DFT results

DFT-LDA predicts that TeI [P-1] has a calculated VBM–CBM gap of 0.59 eV. When TeI (α, P-1) is measured, the band gap is 1.3 eV (single crystal, electrical conductivity vs temperature).

WC predicts that YLaSbP [#160] has a calculated VBM–CBM gap of 0.00 eV.

DFT-LDA predicts that PdS6Br2 [P-1] (+1% uniaxial strain along [001], other dimensions held) has a calculated VBM–CBM gap of 0.83 eV.

r2SCAN meta-GGA gives Sn4SSe2Te [#119] a calculated VBM–CBM gap of 0.00 eV.

HSEsol gives CIF3 [#36] (-1.5% isotropic strain within the (010) plane) a calculated VBM–CBM gap of 4.60 eV.

DFT (PBEsol) gives UCs2O2Cl4 [#12] (+3% isotropic strain within the (010) plane) a calculated VBM–CBM gap of 2.41 eV.

HSE12 predicts that Hf3S4SeTe [P3m1] has a calculated VBM–CBM gap of 0.00 eV.

GW (G0W0@HSE06) predicts that CuBaSeF [#129] has a calculated VBM–CBM gap of 2.85 eV. Experiment gives CuBaSeF (P4/nmm) an optical gap of 3.0 eV (at about 300 K).

rSCAN gives strontium hafnium iridium oxide (Sr2HfIrO6) [#12] (P = 10 GPa) a calculated VBM–CBM gap of 0.00 eV.

r2SCANh predicts that In2CuAgSe2Te2 [#5] has a calculated VBM–CBM gap of 0.74 eV.

r2SCAN meta-GGA predicts that tin tungsten sulfide (SnWS4) [#51] has a calculated VBM–CBM gap of 0.00 eV.

HSE12s predicts that C5H4N2O2 [#11] has a calculated VBM–CBM gap of 4.58 eV.

r2SCAN-L predicts that intermetallic HfPd8 [#139] has a calculated VBM–CBM gap of 0.00 eV.

CAM-B3LYP predicts that Pb3H4Br2 [#164] has a calculated VBM–CBM gap of 2.90 eV.

DFT-LDA predicts that Ga3Al3S6TeSe2 [#8] (+1% isotropic strain within the (001) plane) has a calculated VBM–CBM gap of 0.48 eV.

DFT-LDA predicts that CB4Cl6O [#160] has a calculated VBM–CBM gap of 3.80 eV.

OFR2 gives chromium palladium telluride (Cr2PdTe6) [#162] (P = 2 GPa) a calculated VBM–CBM gap of 0.00 eV.

OFR2 predicts that Fe4Ni [I4/m] has a calculated VBM–CBM gap of 0.00 eV.

HISS predicts that ZrNbMo2Cr4C4 [I4mm] (at 2.5 GPa) has a calculated VBM–CBM gap of 0.00 eV.

HSE06 hybrid DFT gives Ti3VO8 [Immm] a calculated VBM–CBM gap of 2.31 eV.

OFR2 predicts that neptunium silicide (NpSi3) [#123] has a calculated VBM–CBM gap of 0.00 eV.

SCAN+rVV10 predicts that intermetallic InNbPt2 [#123] has a calculated VBM–CBM gap of 0.00 eV.

DFT (PBEsol) gives Be3MgGe4P8 [#5] (-0.75% isotropic strain within the (001) plane) a calculated VBM–CBM gap of 0.81 eV.

HSE06 hybrid DFT gives Sc4CSeS2 [#66] a calculated VBM–CBM gap of 0.00 eV.